Bi4CdTe7 (bismuth cadmium telluride) [P-3m1, trigonal] was studied in evGW0 from PBE, where its lowest direct quasiparticle bandgap at the evGW₀ level equals 0.84 eV. Within r2SCAN+U, gamma-Fe2O4Si is found to have a shear modulus of elasticity of 66 GPa and a Young modulus of 178 GPa. Experimentally, it has a shear modulus of 73.6 GPa (ultrasonic interferometry). Experimentally, Fe2O4Si (Pnma) has a Young's modulus of 141 GPa (296 K, from the bulk modulus and Poisson's ratio measured by Chung). Within DFT-HSE06, Nd3GaO6 (neodymium gallium oxide) [Cmc2_1, orthorhombic] (remark: 4f moments left out) is found to have a net spin moment of 0.0 Bohr magnetons per atom. Within DFT-r2SCAN, intermetallic V3W2Os3 [Pm, monoclinic] is found to have a calculated energy band gap of 0.0 eV. Within DFT-r2SCAN, GdInF6 (gadolinium indium fluoride) [R-3, rhombohedral] is found to have a ρ of 4.23 g/cc, a signed distance to the hull of all other phases (positive above) of 71 meV/atom and an atomization energy per atom of 5.00 eV/atom. Within DFT-PBE, OsSbTe [P2_1/c, monoclinic] (without spin polarization) is found to have a V/N of 23 Å^3/atom. Within r2SCANh, CsFO2Te [Cm, monoclinic] is found to have a calculated minimum direct band gap of 3.44 eV and a ρ of 4.88 g/cc. EuMgH4 (europium magnesium hydride) [Cmc2_1, orthorhombic] was studied in DFT-r2SCAN, where its V/N equals 12 Å^3/atom.